In the lab, Ag (Fm-3m) shows a bulk modulus of 103.6 GPa (single crystal, from (C11+2C12)/3, ultrasonic). fcc Ag was studied in DFT-PBEsol, where its bulk modulus equals 119 GPa. Bi (P6_3/mmc) was studied in rSCAN, where its density of states within about 0.4 eV of the Fermi energy equals 0.592 states/eV per atom. Li3Sb (Fm-3m) (+1% uniaxial strain along [111], other dimensions held) was studied in DFT-r2SCAN, where its average distance from each atom to its closest neighbor equals 2.831 Å, its shortest Li nearest-neighbour distance equals 2.830 Å and its maximum first-shell bond length around lithium equals 2.861 Å. In the lab, BN (F-43m) shows a thermal conductivity of 760 W/(m K) (300 K). In the lab, BN (hexagonal (α-BN), P63/mmc) shows a thermal conductivity of 2.9 W/(m K) (along c). In the lab, BN (hexagonal, P63/mmc) shows a thermal conductivity of 390 W/(m K) (in the basal plane, 298 K, bulk). w-BN was studied in PET-OMAD-S (machine-learned potential), where its direction-averaged lattice contribution to the thermal conductivity at 300 K equals 684.2 W/m·K, its in-plane (⊥ c) lattice thermal conductivity at 300 K equals 715.9 W/m·K, its lattice thermal conductivity κ_L along c at 300 K equals 620.8 W/m·K and its lattice thermal conductivity (κ_xx + κ_yy + κ_zz)/3 at 300 K with one isotope per element equals 1191 W/m·K. ordered Sn0.25Si0.75 (P3m1) was studied in LAK, where its mean atomic volume equals 24.2 Å³ per atom. Experimentally, NbB2 (P6/mmm) has a formation enthalpy of -180 kJ/mol (give or take 0.016, one of five measurements, from −0.60 to −0.85 eV, at 298 K). AlB2-type NbB2 (P6/mmm) was studied in DFT-r2SCAN, where its ΔH_f equals -0.76 eV/atom. Within DFT (LDA), B2 RuGa (Pm-3m) (remark: without LO-TO splitting) is found to have a highest Γ-point phonon frequency of 227 cm-1. B6P (R-3m) was studied in DFT-r2SCAN, where its mean atomic volume equals 8.7 Å³ per atom. In experiments on Ba2ZnWO6 (Fm-3m), the volume is 13.37 Å³/atom (diffraction). double perovskite Ba2ZnWO6 was studied in PET-OMAD-S (machine-learned potential), where its mean atomic volume equals 13.3 Å³ per atom. ordered Ta0.5Nb0.5Ru (P4/mmm) was studied in WC, where its density of states within about 0.2 eV of the Fermi energy equals 0.841 states/eV per atom and its Fermi velocity averaged over the Fermi surface equals 4.141 10⁵ m/s. Within DFT-PBEsol, NbTi3N4 (P4/mmm) (on the lattice of HfTi3N4) is found to have a computed band gap of 0.00 eV. α-AlH3 ((0001) plane strained biaxially by +0.75%) was studied in PBEsol on HSE06 bands with spin–orbit coupling, where its spherically averaged electron mobility μ_n (300 K) equals 672.9 cm² V⁻¹ s⁻¹, its mean μ_e in the strained plane at 300 K equals 483.3 cm² V⁻¹ s⁻¹ and its mobility of electrons along the normal to the strained plane at T = 300 K equals 1052 cm² V⁻¹ s⁻¹.